[r²SCAN+U] wakefieldite (VYO4): calculated minimum direct band gap = 3.37 eV, calculated Eg (with SOC) = 3.37 eV; vs observed: band gap 3.8 eV (zircon, single crystal, optical absorption and reflectance), band gap 3.5 eV
[DFT-HSE06] NiCs2F6 (Fm-3m, No. 225): calculated minimum direct band gap = 4.73 eV